Calculated properties

Ba2 In1 Mg3 in R-3m; HISS; theoretical band-gap energy 0.00 eV
AlTe in R-3m; TASK; theoretical band-gap energy 1.84 eV
NbSi2C3 in P3m1; HSEsol; theoretical band-gap energy 0.00 eV
Al3Sc2Au2Zn in P-4m2; HSE06; theoretical band-gap energy 0.00 eV
Mo1 N1 Zr1 in P4/nmm, uniaxial strain ε = -1% along [110]; HSE06; theoretical band-gap energy 0.00 eV
Mo1 Nb1 Si8 W2 in Cmmm; HSE06; theoretical band-gap energy 0.00 eV
ilmenite-type zinc metatitanate in R-3, (0001) biaxial strain, ε = -1.2%; r²SCAN; theoretical band-gap energy 3.47 eV; vs measured: unstrained ZnTiO3 (R-3): band gap = 3.1 eV
Zr2S4Br3Cl in P1; rVV10; theoretical band-gap energy 1.35 eV
ordered MgSiP<sub>0.5</sub>Sb<sub>1.5</sub> in C2; HSE06; theoretical band-gap energy 1.39 eV
Al1 Cu4 Hf1 in F-43m; HISS+SOC; theoretical band-gap energy 0.00 eV
Ca2 O8 Pb3 in C2/m, at 5 GPa; HISS (remark: doubtful: the k-points may have missed a band edge, or a crossing of bands); theoretical band-gap energy 3.39 eV
mercury(II) cyanamide in P2<sub>1</sub>/c, (010) biaxial strain, ε = -1.5%; rVV10; theoretical band-gap energy 1.52 eV
ordered Sn<sub>0.1</sub>Ge<sub>0.3</sub>Si<sub>0.6</sub> in Imm2, (100) biaxial strain, ε = +3%; GFN1-xTB (tight binding); theoretical band-gap energy 0.00 eV
Ba2SrPbPt2O6 in Cm; r²SCAN; theoretical band-gap energy 0.67 eV
BeCaSSe in P3m1; HSE06@PBE; theoretical band-gap energy 2.54 eV
Cu1 Mn1 in P4/mmm, same cell size and shape as MnPd; HSE06; theoretical band-gap energy 0.00 eV
Fr4Na4TeSe3 in I4mm; r²SCAN; theoretical band-gap energy 2.19 eV
rhombohedral BaBiO3 in R-3; LDA (remark: doubtful: the gap is so narrow that the bands may be crossed or inverted); theoretical band-gap energy 0.04 eV
Al6 As3 P1 Sb2 in P-4m2; MN15; theoretical band-gap energy 2.66 eV
NbPtGe in P63mc; SOGGA; theoretical band-gap energy 0.00 eV; vs measured: NbPtGe (Pnma): band gap = 0 eV (metallic, no gap)
Ag1 Cd2 Cu1 La2 P4 in Cm, same cell size and shape as Mg<sub>2</sub>La<sub>2</sub>CuAgP<sub>4</sub>; HSE06; theoretical band-gap energy 0.83 eV
Cl1 Sc1 Se1 in Pmmn; DD-RSH-CAM; theoretical band-gap energy 2.92 eV
Hf1 I6 V1 in P-31m; rVV10 (remark: not the ground state); theoretical band-gap energy 0.24 eV
Ga4 S7 Sr1 in C2/c; RS-DDH; theoretical band-gap energy 3.39 eV
KNaYScS4 in P2/m; SOGGA; theoretical band-gap energy 1.84 eV
ordered In<sub>0.75</sub>Al<sub>0.25</sub>P<sub>0.75</sub>Sb<sub>0.25</sub> in Cm, same cell size and shape as Ga<sub>3</sub>AlP<sub>3</sub>Sb; HLE16; theoretical band-gap energy 1.09 eV
ordered Ba<sub>0.5</sub>Sr<sub>0.5</sub>CdF<sub>4</sub> in Cm; DD-r2SCANH; theoretical band-gap energy 8.84 eV
indium(III) antimonide; SCAN; theoretical band-gap energy 0.00 eV; vs measured: band gap = 0.18 eV (zincblende, 298 K)
InGe2SbSe5 in P3m1; HSE03; theoretical band-gap energy 0.00 eV
calcium tin oxide in Cmcm, uniaxial strain ε = +2% along [100]; BLYP; theoretical band-gap energy 2.50 eV; vs measured: unstrained CaSnO3 (orthorhombic perovskite, Pnma): band gap = 4.4 eV
Cu1 Mg2 Pt1 in P4/mmm; r2SCAN+SOC; theoretical band-gap energy 0.00 eV
BeHg2Se3 in Cmc21; HSE06; theoretical band-gap energy 1.19 eV